First-principles data

BaPdN in P42/mmc
functional: optB86b-vdW
density of states within about 0.2 eV of the Fermi level: 0.431 states/eV per atom

hexagonal CoRuTa in P63/mmc, uniaxial strain ε = +1.5% along [0001]
functional: v2-sregTM
density of states within about 0.2 eV of the Fermi level: 0.640 states/eV per atom

tetragonal GeNi5Sn in P4/mmm
functional: TM
density of states within about 0.2 eV of the Fermi level: 0.530 states/eV per atom

orthorhombic Nb3Ni2Ta in Amm2, under biaxial strain of -2.4% in the (100) plane
functional: DFT (LDA)
density of states within about 0.2 eV of the Fermi level: 0.847 states/eV per atom

gupeiite (Fe3Si)
functional: DFT-PBEsol
density of states within about 0.2 eV of the Fermi level: 0.904 states/eV per atom
mean Fermi velocity: 2.086 10⁵ m/s
spin polarisation near the Fermi level: 13.19 %
largest spin moment on one atom: 2.484 μB
experiment: ordered moment 1.2 μB (for Fe)

orthorhombic Co4InMnTl2 in Pmmm
functional: AM05
density of states within about 0.2 eV of the Fermi level: 0.928 states/eV per atom
spin polarisation near the Fermi level: -4.28 %
largest spin moment on one atom: 3.193 μB

B35 FeGe, +3% biaxial (10-10) strain at constant perpendicular cell length
functional: DFT-r2SCAN
density of states within about 0.2 eV of the Fermi level: 0.498 states/eV per atom
spin polarisation near the Fermi level: -2.74 %
largest spin moment on one atom: 2.583 μB
energy relative to the unstrained cell: 19.41 meV/atom
mean in-plane stress, positive in tension: 6.548 GPa
experiment: unstrained FeGe (hexagonal, P6/mmm): ordered moment 1.7 μB (for Fe, neutron diffraction)

tetragonal NZr2 in P42/mnm, using the Ti2N cell parameters
functional: HISS
density of states within about 0.2 eV of the Fermi level: 0.399 states/eV per atom

tetragonal Al5Ni4Ta in P4/mmm
functional: HISS+SOC
density of states within about 0.2 eV of the Fermi level: 0.254 states/eV per atom

orthorhombic La2Mg in Cmcm, under biaxial strain of +0.5% in the (001) plane
functional: r²SCAN+D3(BJ)
density of states within about 0.2 eV of the Fermi level: 1.110 states/eV per atom

monoclinic Ge2NbSi2Ti in C2
functional: DFT-PBEsol
density of states within about 0.2 eV of the Fermi level: 0.289 states/eV per atom
shear modulus (Hill average): 115.6 GPa
Young's modulus (Hill average): 277.8 GPa
Drude plasma energy (mean over directions): 4.130 eV
resistivity times mean free path, ρλ (mean over directions): 20.46 10⁻¹⁶ Ω m²
Poisson's ratio (Hill average): 0.202

rhombohedral C5Mo2Si2Ti in R3m
functional: DFT-HSE06
density of states within about 0.2 eV of the Fermi level: 0.335 states/eV per atom

monoclinic CN2VW2 in C2, at 5 GPa
functional: DFT-PBEsol
density of states within about 0.2 eV of the Fermi level: 0.339 states/eV per atom

monoclinic CoNiPt2 in P2/m, +2.4% biaxial (001) strain at constant perpendicular cell length
functional: HSE12
density of states within about 0.2 eV of the Fermi level: 0.344 states/eV per atom
spin polarisation near the Fermi level: -21.24 %
largest spin moment on one atom: 2.338 μB
energy relative to the unstrained cell: 22.91 meV/atom
mean in-plane stress, positive in tension: 10.15 GPa

monoclinic Se6Sn2Zr in C2/m
functional: DFT (LDA)
density of states within about 0.2 eV of the Fermi level: 0.152 states/eV per atom

trigonal AgGaSe2 in P3m1
functional: MS2
density of states within about 0.2 eV of the Fermi level: 0.187 states/eV per atom
mean Fermi velocity: 2.197 10⁵ m/s

tetragonal Mo5W in P4/mmm, using the Ta5W cell parameters
functional: DFT-PBEsol
density of states within about 0.2 eV of the Fermi level: 0.619 states/eV per atom
Drude plasma energy (mean over directions): 7.136 eV
Drude plasma energy (in the basal plane): 7.183 eV
Drude plasma energy (along c): 7.040 eV
resistivity times mean free path, ρλ (mean over directions): 7.558 10⁻¹⁶ Ω m²
resistivity times mean free path, ρλ (in the basal plane): 7.525 10⁻¹⁶ Ω m²

Zn2Y in Fd-3m
functional: DFT-PBEsol
density of states within about 0.2 eV of the Fermi level: 0.704 states/eV per atom
Drude plasma energy (mean over directions): 4.064 eV
resistivity times mean free path, ρλ (mean over directions): 14.34 10⁻¹⁶ Ω m²

orthorhombic Ga5Ti2Zn in Cmmm
functional: HISS+SOC
density of states within about 0.2 eV of the Fermi level: 0.374 states/eV per atom

tetragonal GeMn2SiY in I4mm
functional: DFT-HSE06
density of states within about 0.2 eV of the Fermi level: 0.235 states/eV per atom
spin polarisation near the Fermi level: -26.41 %
largest spin moment on one atom: 4.106 μB

tetragonal Au2Y in I4/mmm
functional: LDA (VWN)
density of states within about 0.2 eV of the Fermi level: 0.361 states/eV per atom
mean Fermi velocity: 6.624 10⁵ m/s

YAgAu2 in P4/mmm
functional: DFT-HSE06
density of states within about 0.2 eV of the Fermi level: 0.485 states/eV per atom
mean Fermi velocity: 7.008 10⁵ m/s

NbMo2Si6 in C222
functional: DFT-PBEsol
density of states within about 0.2 eV of the Fermi level: 0.281 states/eV per atom

tetragonal AlCu3Ga2 in P4/mmm
functional: DFT-r2SCAN
density of states within about 0.2 eV of the Fermi level: 0.236 states/eV per atom
Drude plasma energy (mean over directions): 8.197 eV
Drude plasma energy (in the basal plane): 9.243 eV
Drude plasma energy (along c): 5.541 eV
resistivity times mean free path, ρλ (mean over directions): 9.199 10⁻¹⁶ Ω m²
resistivity times mean free path, ρλ (in the basal plane): 7.354 10⁻¹⁶ Ω m²

tetragonal NbNi6Sn in P4/mmm
functional: DFT-PBEsol
density of states within about 0.2 eV of the Fermi level: 0.603 states/eV per atom
shear modulus (Hill average): 91.88 GPa
Young's modulus (Hill average): 240.2 GPa
elastic constant C11: 304.0 GPa
elastic constant C12: 160.1 GPa
elastic constant C13: 163.5 GPa

Mo2Co3Cu in P-6m2
functional: HSE12
density of states within about 0.2 eV of the Fermi level: 0.492 states/eV per atom
spin polarisation near the Fermi level: -19.69 %
largest spin moment on one atom: 2.338 μB

tetragonal AuTi2V in P42/mmc
functional: HISS
density of states within about 0.2 eV of the Fermi level: 0.557 states/eV per atom

YAl2Ge2 in P-3m1
functional: DFT-HSE06
density of states within about 0.2 eV of the Fermi level: 0.268 states/eV per atom

CuSnAsTe in R3m
functional: DFT-r2SCAN
density of states within about 0.2 eV of the Fermi level: 0.190 states/eV per atom
mean Fermi velocity: 4.350 10⁵ m/s

trigonal GaIn2Te3 in P-3m1, under biaxial strain of +1% in the (0001) plane
functional: DFT-HSE06
density of states within about 0.2 eV of the Fermi level: 0.411 states/eV per atom

trigonal Ag2Ga2LaSr in P-3m1
functional: DFT-PBEsol
density of states within about 0.2 eV of the Fermi level: 0.867 states/eV per atom
shear modulus (Hill average): 18.29 GPa
Young's modulus (Hill average): 48.63 GPa
elastic constant C11: 96.84 GPa
elastic constant C12: 42.24 GPa
elastic constant C13: 37.67 GPa

rhombohedral Mo2V3 in R-3m
functional: AM05
density of states within about 0.2 eV of the Fermi level: 0.866 states/eV per atom